Volume: calculated and measured

### TbMnSi (P4/nmm)
| source | value | notes |
|---|---|---|
| DFT (r2SCAN) | 19.38 Å³/atom | calculated |
| lab | 19.09 Å³/atom | diffraction |

### C6H15F4NS (P-1)
| source | value | notes |
|---|---|---|
| r2SCAN+rVV10 | 8.13 Å³/atom | calculated |
| lab | 8.81 Å³/atom | 153 K, diffraction |

### C6H6Cl2HgN2O (P-1)
| source | value | notes |
|---|---|---|
| r2SCAN+rVV10 | 11.91 Å³/atom | calculated |
| lab | 12.35 Å³/atom | 173 K, diffraction |

### C13H14Cl2CoN2 (Imm2)
| source | value | notes |
|---|---|---|
| r2SCAN+rVV10 | 9.73 Å³/atom | calculated |
| lab | 10.28 Å³/atom | 293 K, diffraction |

### C24H20Si (P-421c)
| source | value | notes |
|---|---|---|
| r2SCAN+D3(BJ) | 9.45 Å³/atom | calculated |
| HSE06+D3 | 9.724 Å³/atom | calculated |
| rVV10 | 9.515 Å³/atom | calculated |
| lab | 10.29 Å³/atom | 293 K, diffraction |

### 1T-TiSe2
| source | value | notes |
|---|---|---|
| hybrid DFT (HSE06) | 24.43 Å³/atom | calculated |
| DFT (PBEsol) | 20.75 Å³/atom | calculated |
| PBE0 | 24.4 Å³/atom | calculated |
| lab | 21.80 Å³/atom | diffraction |
| lab | 21.60 Å³/atom | diffraction |

### Eu2O2Te (I4/mmm)
| source | value | notes |
|---|---|---|
| DFT (r2SCAN) | 21.17 Å³/atom | calculated |
| lab | 19.88 Å³/atom | diffraction |

### C3H5N5O2 (C2/c)
| source | value | notes |
|---|---|---|
| r2SCAN+rVV10 | 9.17 Å³/atom | calculated |
| lab | 10.10 Å³/atom | 296 K, diffraction |